{"formula": "SbP5O15", "sg": "P21/m", "xc": "HSE", "computed Eg [eV]": 2.7}
{"formula": "As2 Bi1 Sr2", "sg": "P4/mbm", "xc": "HSE", "computed Eg [eV]": 0.0}
{"formula": "KYCuBr6", "sg": "C2", "xc": "HSE", "computed Eg [eV]": 2.2}
{"formula": "I1 O4 Sr1 Tc1", "sg": "C2/m", "xc": "HSE", "computed Eg [eV]": 2.1}
{"formula": "As3 Ni4 Rh1 Y2", "sg": "P-4m2", "xc": "HSE", "computed Eg [eV]": 0.0}
{"formula": "Be3 O4 Zn1", "sg": "I-42m", "xc": "GW (G0W0 from r2SCAN)", "computed Eg [eV]": 7.5}
{"formula": "NOBr", "sg": "P21/c", "xc": "HSE", "computed Eg [eV]": 2.3}
{"formula": "As1 Mn1 S1", "sg": "Pmn21", "xc": "HSE", "computed Eg [eV]": 0.0}
{"formula": "Ag1 Pu1 Rb1 S2 Se1", "sg": "P21/m", "xc": "HSE", "computed Eg [eV]": 0.5}
{"formula": "Br2 I5 Rb3 Sn2", "sg": "I4/mmm", "xc": "r2SCAN+rVV10", "computed Eg [eV]": 0.8}
{"formula": "Sr2AlRuO6", "sg": "Fm-3m", "xc": "GW (G0W0 from r2SCAN)", "computed Eg [eV]": 1.6}
{"formula": "Ba1 O12 W4", "sg": "Im-3m", "xc": "HSE", "computed Eg [eV]": 0.0}
{"formula": "Mg3Ni6Ga2", "sg": "Im-3m", "xc": "r²SCAN", "computed Eg [eV]": 0.0}
{"formula": "ZnMn3O6", "sg": "P21/c", "xc": "HSE", "computed Eg [eV]": 2.5}
{"formula": "nickel dioxide", "sg": "R-3m", "xc": "HSE", "computed Eg [eV]": 2.7}
{"formula": "Cd1 O7 V3", "sg": "Pnma", "xc": "HSE", "computed Eg [eV]": 3.4}
{"formula": "In1 Ni1 O6 Pu1", "sg": "P-31c", "xc": "HSE", "computed Eg [eV]": 2.5}
{"formula": "Co1 Fe1 Ga1 Hf1", "sg": "F-43m", "xc": "r²SCAN", "computed Eg [eV]": 0.0}
{"formula": "La6 S1 Si2 Te3", "sg": "C2/m", "xc": "HSE", "computed Eg [eV]": 0.0}
{"formula": "Ni2In-type calcium fluoride", "sg": "P63/mmc", "xc": "HSE", "computed Eg [eV]": 8.3, "measured": "CaF2 (Fm-3m): band gap = 12.0 eV (approximate value)"}
{"formula": "Au1 Fe1 Te4", "sg": "C2/m", "xc": "HSE", "computed Eg [eV]": 0.0}
{"formula": "phosphorus", "sg": "P2/m", "xc": "HSE", "computed Eg [eV]": 0.5, "measured": "P (black phosphorus, Cmce): band gap = 0.34 eV (single crystal, literature experiment)"}
{"formula": "Pt1 Ru1 V2", "sg": "C2/m", "xc": "r²SCAN", "computed Eg [eV]": 0.0}
{"formula": "C18H16O6", "sg": "P-1", "xc": "HSE", "computed Eg [eV]": 2.1}